First-principles data

| Formula | Symmetry | System | Theory | Calculated band gap [eV] | observed |
|---|---|---|---|---|---|
| WZ gallium arsenide | - | - | PBEsol+D3(BJ) | 0.65 | GaAs (phase not stated): band gap = 1.4 eV (direct, absorption edge) |
| rutile-type zirconium dioxide | - | +2.4% biaxial (100) strain at constant perpendicular cell length | HSE06@PBE | 5.32 | unstrained ZrO2 (P21/c): band gap = 5.5 eV |
| hexagonal Ag₄InBi | P6̄m2 | under 8 GPa pressure | PBEsol | 0.00 | - |
| tetragonal barium triselenide (BaSe₃) | P4̄2₁m | under uniaxial strain of -3% in the [100] direction | HSE06 | 1.63 | unstrained BaSe3 (P-421m): band gap = 1.6 eV (powder, optical absorption edge) |
| As2Te3 | - | sheet, +1.5% uniaxial strain along a shortest lattice vector | HSE06 | 0.95 | - |
| cubic InGa₃As₄ | P4̄3m | - | HSE06+D3(BJ)-ATM | 0.98 | In0.25Ga0.75As (alloy, F-43m): band gap = 1.18 eV (film, strained on GaAs, optical measurement) |
| orthorhombic GeSi₃O₈ | Pmmm | under uniaxial strain of -1% in the [001] direction | SCAN | 4.76 | - |
| tetragonal SiSH₂ | P4/mmm | - | SCAN | 0.00 | - |
| cubic LiLaHfTiO₆ | F4̄3m | under 2.5 GPa pressure | HSE06 | 3.90 | - |
| monoclinic Ga₂AlInAsBi₃ | Cm | - | PBE | 0.00 | - |
| Ge2N2O | Imm2 | - | HSE06 | 3.94 | - |
| trigonal Cd₆S₅Se | P3m1 | - | HSE06@PBE | 1.62 | - |